Calculated properties

formula & symmetry & system & theory & remark & result & experimental value \\
\hline
indium(II) sulfide & - & 2D sheet, +0.75% in-plane uniaxial strain perpendicular to the shortest lattice vector & DFT-PBEsol & - & average nearest-neighbor distance ⟨d$_{NN}$⟩ 2.515 Å; vertical distance between the top and bottom atoms 5.144 Å; shortest center-to-vertex distance in the In coordination polyhedron 2.515 Å; longest In bond length in the first coordination shell 2.770 Å; lateral strain ε$_{lat}$ (in-plane) -0.219 % & - \\
WMoSeS2Te & - & sheet, -0.8% uniaxial strain along a shortest lattice vector & rSCAN & doubtful & electron affinity (EA) 4.60 eV & - \\
rhombohedral barium metatitanate & - & +1.6% equibiaxial strain in (10$\bar{1}$0) & DFT-HSE06 & - & calculated E$_g$^dir 4.700 eV & unstrained BaTiO3 (P4mm): smallest direct gap 3.05 eV (298 K, optical absorption) \\
In$_2$N$_4$ScY & Pmm2 & - & DFT-PBE & - & wavenumber of the lowest-lying optical phonon at the Brillouin zone centre (negative if imaginary) 89.18 cm-1; one-third of the trace of the high-frequency dielectric tensor 9.523; n$_{avg}$ (long-wavelength limit, mean over directions) 3.086 & - \\
Cu$_4$MgSn & F$\bar{4}$3m & +1.5% uniaxial strain parallel to [110] & DFT-r2SCAN & doubtful & DOS near E$_F$ (about ±0.2 eV) 0.142 states/eV per atom & - \\
Cd$_2$I$_3$Sb$_3$Si$_2$ & Cm & - & rev-vdW-DF2 & - & E$_f$ -0.14 eV/atom & - \\
MoN$_2$Zr & P$\bar{6}$m2 & +0.5% equibiaxial strain in (0001) & DFT-PBEsol & - & volume per atom 10.9 Å³/atom & - \\
Bi$_3$Mn$_2$Sr$_2$Zn & I4mm & - & SevenNet-0 (machine-learned potential) & - & wavenumber of the lowest-lying optical phonon at the Brillouin zone centre (negative if imaginary) 29.54 cm-1 & - \\
CdZn4Se3Te2 & R3m & - & DFT-r2SCAN & - & calculated E$_{gap}$ 0.48 eV & - \\
α-titanium & P6$_3$/mmc & -1.6% equibiaxial strain in (10$\bar{1}$0) & MEAM (force field) & - & strain energy 5.315 meV per atom; mean in-plane normal stress in the tension-positive convention -3.077 GPa & - \\
C$_6$HfSi$_5$ & P3m1 & - & GLLB-SC & - & electron effective mass 1.56 mₑ & - \\
CrOsO6 & P4/mbm & -0.5% biaxial strain in the (001) plane & DFT-r2SCAN & - & calculated E$_{gap}$ 0.00 eV & - \\
HfS$_2$Se$_2$Sn & P3m1 & - & HSE06@PBE & - & calculated E$_{gap}$ 0.87 eV & - \\
InN$_7$Sc$_6$ & C2/m & - & DFT-HSE06 & - & calculated E$_g$^dir 2.006 eV & - \\
Ag$_2$Si$_2$Sr & I4/mmm & +2% equibiaxial strain in (001) & DFT-r2SCAN & doubtful & strain energy 5.728 meV per atom & - \\
GeC7 & P-43m & - & DFT-PBEsol & - & electron effective mass 0.43 mₑ & - \\
Y2Sc2InN5 & P1 & P1 order with 53% unlike pairs & DFT-PBEsol & - & total energy with respect to the C2/m-ordered phase -0.839 meV per atom & - \\
Al$_8$In$_2$P$_5$Sb$_5$ & Cm & - & DFT-PBE & - & E$_f$ -0.28 eV/atom & - \\
Ge$_4$NiRu & R$\bar{3}$m & +2% uniaxial strain parallel to [11$\bar{2}$0] & PET-MAD-S 1.6 (machine-learned potential) & - & strain energy 1.095 meV per atom; uniaxial stress (tension positive) 1.086 GPa & - \\
AlCuMo$_2$ & P4/mmm & - & PET-OMat-S (machine-learned potential) & - & volume per atom 14.6 Å³/atom & - \\
BaFLiTe & P4/nmm & -2.4% biaxial strain in (110), no Poisson relaxation & DFT-PBEsol & - & average nearest-neighbor distance ⟨d$_{NN}$⟩ 2.674 Å; shortest center-to-vertex distance in the Ba coordination polyhedron 2.621 Å; longest Ba bond length in the first coordination shell 2.621 Å & - \\
ScZrC2 & R-3m & - & SevenNet-0 (machine-learned potential) & without LO-TO splitting & highest Γ-point phonon frequency 712 cm-1 & - \\
ordered Sn$_{0.25}$Ge$_{0.75}$S & Pm & - & DFT-PBEsol & - & volume per atom 20.7 Å³/atom & - \\
fluorite-type cobalt disilicide & Fm$\bar{3}$m & - & GFN1-xTB (tight binding) & - & volume per atom 13.7 Å³/atom & volume 12.87 Å³/atom (diffraction) \\